According to optB88-vdW, SrMg3SiN4 [I41/a] has a unit-cell edge length a of 11.577 Å and a c lattice constant of 13.566 Å. When SrMg3SiN4 (I41/a) is measured, a = 11.495, c = 13.512 Å (293 K, diffraction). At the RPBE level, orthorhombic LaGaO3 [Pnma] shows a unit-cell edge length a of 5.653 Å, a b of 7.955 Å and a c lattice constant of 5.599 Å. When LaGaO3 (Pnma) is measured, a = 5.493 Å (powder XRD, on the paper's own axes). According to RPBE, tricesium arsenide [#185] has a unit-cell edge length a of 11.494 Å and a c lattice constant of 11.746 Å. When Cs3As (P63cm) is measured, a = 10.783, c = 11.147 Å (single crystal, 293 K, single-crystal X-ray diffraction). According to BEEF-vdW, orthorhombic Ag8SnSe6 has a unit-cell edge length a of 8.206 Å, a b of 8.025 Å and a c lattice constant of 11.361 Å. Experimentally, it has a = 7.917, b = 7.822, c = 11.045 Å (on the paper's own axes). At the SCAN level, L12 PdCu3 shows a unit-cell edge length a of 3.661 Å. Measurements on it find a = 3.65 Å (L1_2). According to PBE+D3, A15 V3Ge [#223] has a unit-cell edge length a of 4.697 Å. Experiment gives it a = 4.769 Å (beta-W type (A15), X-ray diffraction). According to revPBE+D3, zircon-type erbium vanadate has a unit-cell edge length a of 7.088 Å and a c lattice constant of 6.265 Å. Experiment gives it a = 7.095, c = 6.271 Å (single crystal, single-crystal X-ray diffraction). According to revPBE, osmium digermanide [#12] has a unit-cell edge length a of 9.127 Å, a b of 3.145 Å, a c lattice constant of 7.787 Å and a lattice angle β of 119.18 °. According to RPBE, BaFeSi4O10 [P4/ncc] has a unit-cell edge length a of 7.648 Å and a c lattice constant of 16.751 Å. In the lab, it shows a = 7.495, c = 16.05 Å (gillespite, X-ray diffraction). At the GGA-PBEsol level, B2 YIr [Pm-3m] shows a unit-cell edge length a of 3.385 Å. Experiment gives it a = 3.4 Å. At the revTPSS level, tantalum(III) chloride [#12] shows a unit-cell edge length a of 6.196 Å, a b of 9.831 Å, a c lattice constant of 7.892 Å and a lattice angle β of 103.13 °. According to BLYP, Cs2Cd3Te4 [#72] has a unit-cell edge length a of 7.154 Å, a b of 13.758 Å and a c lattice constant of 16.349 Å. In the lab, it shows a = 6.667, b = 13.01, c = 15.39 Å (diffraction, on the paper's own axes). According to r2SCAN+D3, dwornikite (NiSO4·H2O) has a unit-cell edge length a of 6.741 Å, a b of 7.627 Å, a c lattice constant of 7.356 Å and a lattice angle β of 117.22 °. Experimentally, it has a = 6.829, b = 7.605, c = 7.463 Å (monoclinic kieserite type (alpha), single crystal, 293 K, C2/c setting, single-crystal XRD, on the paper's own axes). According to r2SCAN+rVV10, elemental barium-I has a unit-cell edge length a of 5.006 Å. As measured, Ba (Im-3m) has a = 5.02 Å (bcc). At the PBE+D3 level, TiRh3 [Pm-3m] shows a unit-cell edge length a of 3.807 Å. When it is measured, a = 3.822 Å (Cu3Au type). According to r2SCAN meta-GGA, awaruite (FeNi3) has a unit-cell edge length a of 3.512 Å. Measurements on it find a = 3.552 Å (ordered Cu3Au type). According to r2SCAN meta-GGA, long-period superstructure epsilon-Cu3Sn has a unit-cell edge length a of 5.482 Å, a b of 47.904 Å and a c lattice constant of 4.274 Å. Experimentally, Cu3Sn (Cmcm) has a = 5.52, b = 47.79, c = 4.333 Å (293 K, diffraction, on the paper's own axes). According to HSE06 hybrid DFT, B2 ScAl [#221] has a unit-cell edge length a of 3.367 Å. As measured, it has a = 3.45 Å (CsCl type, 298 K). At the revPBE level, scheelite-type potassium metaperiodate shows a unit-cell edge length a of 6.022 Å and a c lattice constant of 13.786 Å. When it is measured, a = 5.731, c = 12.605 Å (scheelite, 303 K, X-ray powder diffraction). At the r2SCANh level, FeB-type hafnium monosilicide shows a unit-cell edge length a of 6.868 Å, a b of 3.768 Å and a c lattice constant of 5.220 Å. Experiment gives it a = 6.889, b = 3.772, c = 5.223 Å (diffraction, on the paper's own axes). At the AM05 level, Swarts reagent [#40] shows a unit-cell edge length a of 6.985 Å, a b of 7.950 Å and a c lattice constant of 5.239 Å. In experiments on it, a = 7.26, b = 7.46, c = 4.95 Å (single crystal, single-crystal diffraction, on the paper's own axes). According to r2SCAN meta-GGA, alpha-indium monochloride [#198] has a unit-cell edge length a of 12.358 Å. In experiments on it, a = 12.368 Å (diffraction). At the r2SCAN+D4 level, hcp thulium shows a unit-cell edge length a of 3.520 Å and a c lattice constant of 5.649 Å. In the lab, it shows a = 3.538, c = 5.551 Å (hcp, 298 K). At the r2SCAN+rVV10 level, Tl2SnS3 [#12] shows a unit-cell edge length a of 22.970 Å, a b of 3.851 Å, a c lattice constant of 7.376 Å and a lattice angle β of 93.69 °. According to RPBE, Cs2Ag2TiS4 [#132] has a unit-cell edge length a of 6.251 Å and a c lattice constant of 14.459 Å. When it is measured, a = 6.024, c = 13.566 Å (153 K, X-ray diffraction). According to revTPSS, chromium gallium carbide [#194] has a unit-cell edge length a of 2.843 Å and a c lattice constant of 12.470 Å. In the lab, Cr2GaC (P63/mmc) shows a = 2.884, c = 12.605 Å (powder XRD). At the PBE0 level, copper(II) metaarsenite [#135] shows a unit-cell edge length a of 8.856 Å and a c lattice constant of 5.561 Å. Measurements on it find a = 8.592, c = 5.573 Å (trippkeite). According to r2SCAN+D3, cubic Laves phase ytterbium dialuminide has a unit-cell edge length a of 7.775 Å. As measured, it has a = 7.884 Å (powder XRD). At the vdW-DF-cx level, scheelite-type strontium molybdate(VI) [#88] shows a unit-cell edge length a of 5.395 Å and a c lattice constant of 11.951 Å. When it is measured, a = 5.38, c = 11.98 Å (H0_4 type). At the vdW-DF2 level, CsGdZnTe3 [#63] shows a unit-cell edge length a of 4.622 Å, a b of 17.194 Å and a c lattice constant of 12.179 Å. In experiments on CsGdZnTe3 (Cmcm), a = 4.416, b = 16.715, c = 11.699 Å (153 K, diffraction, on the paper's own axes). According to HSE06+D3, Co4Nb2O9 [P-3c1] (remark: D3 may have made this false) has a unit-cell edge length a of 5.135 Å and a c lattice constant of 13.985 Å. In the lab, it shows a = 5.177, c = 14.168 Å (diffraction). At the optB88-vdW level, naquite (iron monosilicide) shows a unit-cell edge length a of 4.458 Å. Experiment gives it a = 4.48 Å (fersilicite).